How well do first-principles methods describe NaGd(SO4)2·H2O (P3221)?

Volume. Calculations give 11.66 Å³/atom with r²SCAN and 11.45 Å³/atom with r2SCAN+rVV10. Experiment gives 11.64 Å³/atom (296 K, diffraction).